Formula & Space group & System & Method & Remark & Result & measured \\
\hline
MgMoN$_{2}$ & P6$_{3}$/mmc & (10$\bar{1}$0) plane strained biaxially by +4.5%, remaining dimensions unchanged & r2SCAN & - & strain energy 70.08 meV per atom; average in-plane normal stress (+ tensile, − compressive) 23.22 GPa & - \\
N$_{8}$Si$_{3}$Sn$_{3}$ & R$\bar{3}$m & - & HSE06 & - & calculated direct band gap 3.119 eV & - \\
InAlO3 & Pm-3m & - & SevenNet-l3i5 (machine-learned potential) & - & E$_{f}$ -1.85 eV atom⁻¹ & - \\
InN$_{6}$Y$_{5}$ & P2/m & (010) biaxial strain, ε = +2.4% & HSE06 & - & calculated direct band gap 1.550 eV; strain energy 18.27 meV per atom; average in-plane normal stress (+ tensile, − compressive) 8.300 GPa & - \\
Ga$_{2}$La & Fd$\bar{3}$m & - & HSE06 & - & E$_{f}$ -0.67 eV atom⁻¹ & Ga2La (P6/mmm): formation enthalpy -207 kJ/mol (298.15 K, liquid gallium solution calorimetry) \\
La2PdZnAs2O2 & P-4m2 & +1.6% biaxial strain in the (110) plane & PBEsol & - & lowest zone-center optical phonon frequency (negative if imaginary) 51.78 cm^-1 & - \\
PdTa & P4/mmm & - & PBEsol & - & bulk modulus B$_{0}$ 231 GPa & - \\
CuLaPtY & Amm2 & - & PET-MAD-S 1.6 (machine-learned potential) & - & polycrystalline shear modulus in the Voigt-Reuss-Hill approximation 19.09 GPa; isotropic Young's modulus in the Voigt–Reuss–Hill (VRH) scheme 52.14 GPa; polycrystalline Poisson's ratio ν (Hill average) 0.365; polycrystalline longitudinal sound velocity 3.235 km s⁻¹; transverse acoustic velocity v$_{T}$ in polycrystalline form 1.490 km s⁻¹; Θ$_{D}$ (elastic) 174.5 K & - \\
BiCaMg & I4/mmm & - & HSE06 & - & bulk modulus B$_{0}$ 40 GPa & - \\
Co$_{2}$Ge$_{2}$La & I4/mmm & - & HSE06 & - & V/N 16.8 Å3/atom & - \\
B$_{3}$LiN$_{6}$Sr$_{4}$ & Im$\bar{3}$m & - & r2SCAN & - & calculated E$_{g}$ 2.59 eV & - \\
AlAs$_{3}$Ga$_{3}$P & Pmm2 & (001) biaxial strain, ε = +1.5% & PBEsol & - & strain energy 3.550 meV per atom; average in-plane normal stress (+ tensile, − compressive) 1.689 GPa & - \\
La$_{2}$H$_{2}$Te$_{2}$SeS & #6 & - & MS1 & - & V/N 27.6 Å3/atom & - \\
PdSeTe & P3m1 & - & LDA & - & electronic DOS in a window of about ±0.2 eV centered on the Fermi energy 0.458 states/eV per atom; Fermi velocity averaged over the Fermi surface 5.962 10⁵ m/s & - \\
AsB$_{3}$InP$_{3}$ & P3m1 & - & optB88-vdW & doubtful: it includes the strain energy of another functional's geometry & E$_{f}$ -0.04 eV atom⁻¹ & - \\
NiSbSn & F$\bar{4}$3m & - & r2SCAN & - & calculated E$_{g}$ 0.00 eV & - \\
BrI$_{3}$Mg$_{2}$ & Pm & - & DD-r²SCANH & - & calculated direct band gap 5.791 eV & - \\
AuSr$_{2}$ & Fm$\bar{3}$m & - & PET-OMAD-S (machine-learned potential) & - & polycrystalline shear modulus in the Voigt-Reuss-Hill approximation 6.96 GPa; isotropic Young's modulus in the Voigt–Reuss–Hill (VRH) scheme 19.18 GPa; elastic constant C$_{11}$ 54.56 GPa; elastic constant C$_{12}$ 12.18 GPa; elastic constant C$_{44}$ 2.54 GPa; polycrystalline Poisson's ratio ν (Hill average) 0.379 & - \\
Ir$_{6}$TiW & P4/mmm & - & mBEEF & - & V/N 13.9 Å3/atom & - \\
CaMgSn & P4/nmm & - & HSE06 & doubtful: the gap is so narrow that the bands may be crossed or inverted & calculated E$_{g}$ 0.14 eV & - \\
BiIn$_{4}$N$_{2}$P & P3m1 & - & PBEsol & - & lowest zone-center optical phonon frequency (negative if imaginary) 11.83 cm^-1 & - \\
magnesium fluorotitanate & R$\bar{3}$ & - & PBEsol & without LO-TO splitting & highest-frequency Γ mode without LO–TO splitting 664 cm^-1 & - \\
Ag$_{2}$ScY$_{3}$ & P4/mmm & - & WC & - & electronic DOS in a window of about ±0.2 eV centered on the Fermi energy 1.046 states/eV per atom & - \\
MgSr$_{2}$Zn & P4/mmm & +2.25% shear deformation between [100] and [001] & MN15-L & - & electronic DOS in a window of about ±0.2 eV centered on the Fermi energy 0.861 states/eV per atom; Fermi velocity averaged over the Fermi surface 3.927 10⁵ m/s & - \\
CoMo$_{4}$Nb & Cmm2 & in the NbWMo$_{4}$ lattice & PBEsol & - & lowest zone-center optical phonon frequency (negative if imaginary) -76.43 cm^-1 & - \\
AuCaGaLa & F$\bar{4}$3m & - & WC & - & electronic DOS in a window of about ±0.2 eV centered on the Fermi energy 0.657 states/eV per atom; Fermi velocity averaged over the Fermi surface 4.681 10⁵ m/s & - \\
Br$_{5}$ClGaLuRb$_{2}$ & P1 & - & r2SCAN & doubtful: the cell is unstable against strain in DFT & bulk modulus B$_{0}$ 18 GPa & - \\
As$_{2}$Ga$_{2}$InN & Imm2 & +1.12% shear deformation between [100] and [001] & mBEEF & - & electronic DOS in a window of about ±0.2 eV centered on the Fermi energy 0.044 states/eV per atom & - \\
In$_{2}$Rh & P4/mmm & - & AM05 & - & V/N 20.8 Å3/atom & - \\
AuLaS$_{2}$ & R$\bar{3}$m & - & HSE12 & - & calculated E$_{g}$ 3.50 eV & - \\
Mo$_{3}$PtTa$_{4}$ & Pmmm & - & LDA & - & calculated E$_{g}$ 0.00 eV & - \\
AcAg2BS4 & I222 & -1.2% uniaxial strain along [100] & HSE06 & - & calculated E$_{g}$ 1.54 eV & - \\